DFT results

r2SCAN meta-GGA predicts that tetragonal Ir2Mo5Ti (space group P-4m2) (+4.5% uniaxial strain parallel to [100]) has a volume of 15.7 A^3/atom.

r2SCAN meta-GGA gives orthorhombic Co3MnNi2 (space group Amm2) (remark: doubtful) a volume of 11.2 A^3/atom.

r2SCAN meta-GGA predicts that orthorhombic AsRb2Tl (space group Amm2) has a volume of 40.0 A^3/atom.

SevenNet-l3i5 (machine-learned potential) gives orthorhombic AgKO2 (space group Cmcm) a volume of 20.2 A^3/atom.

rev-vdW-DF2 predicts that tetragonal CuScTe2 (space group P-4m2) has a volume of 29.1 A^3/atom.

CHGNet 0.3.0 (machine-learned potential) predicts that orthorhombic ordered W1.5Mo0.5Si (space group Fmm2) (+2% uniaxial strain parallel to [100]) has a volume of 14.7 A^3/atom.

r2SCAN meta-GGA predicts that orthorhombic ordered In0.25Ga0.75P0.5Sb0.5 (space group Cmm2) has a volume of 25.7 A^3/atom.

r²SCAN+rVV10 gives TiMoTaSe6 (space group P3m1) a volume of 21.5 A^3/atom.

r²SCAN+D3(BJ) predicts that ZrTiTe4 (space group P2/m) (+1% uniaxial strain along [001]) has a volume of 29.0 A^3/atom.

HSE06 hybrid DFT predicts that hexagonal CsSbSr (space group P6_3/mmc) has a volume of 39.4 A^3/atom.

DFT-LDA predicts that cubic F6TiY (space group Fm-3m) has a volume of 16.9 A^3/atom.

optPBE-vdW predicts that tetragonal CaSr4Zn (space group P4/mmm) ((001) plane strained biaxially by -1.2%) has a volume of 42.8 A^3/atom.

r2SCAN meta-GGA predicts that cubic FeRuTaTl (space group F-43m) has a volume of 15.4 A^3/atom.

r²SCAN+D3(BJ) predicts that monoclinic C3H9ClSi (space group P2_1/m) has a volume of 10.8 A^3/atom. Experimentally, it has a volume of 11.72 Å³/atom (157 K, diffraction).

DFT-LDA gives Cu (space group Fm-3m) a volume of 11.0 A^3/atom. In experiments on it, the volume is 11.60 Å³/atom (diffraction).

r²SCAN+SOC gives orthorhombic Al2Cu2IrRu (space group Fmm2) a volume of 13.5 A^3/atom.

r2SCAN meta-GGA gives tetragonal Fe2MgPd9 (space group I4/mmm) (ordered I4/mmm structure with 67% unlike-atom pairs) a volume of 14.6 A^3/atom.

r²SCAN+D3(BJ) predicts that monoclinic C2H9N11O8 (space group C2/c) (under an applied pressure of 2 GPa) has a volume of 8.4 A^3/atom. As measured, C2H9N11O8 (C2/c) at ambient pressure has a volume of 9.46 Å³/atom (293 K, diffraction).

HSE06 hybrid DFT gives hexagonal AsInSr (space group P-6m2) a volume of 29.0 A^3/atom.

r2SCAN meta-GGA gives tetragonal CuN2Na5 (space group I4/mmm) a volume of 23.0 A^3/atom.

DFT (PBEsol) gives hexagonal FePb (space group P6/mmm) (parallel spin alignment) a volume of 19.1 A^3/atom.

DFT (PBEsol) predicts that monoclinic ordered MgYRh2Sn0.5Si1.5 (space group C2/m) (ordered P-1 structure with 46% unlike-atom pairs) has a volume of 17.2 A^3/atom.

DFT-LDA predicts that cubic Ag7Cu (space group Fm-3m) has a volume of 15.6 A^3/atom.

vdW-DF-cx predicts that cubic GaMn2Re (space group Fm-3m) has a volume of 12.3 A^3/atom.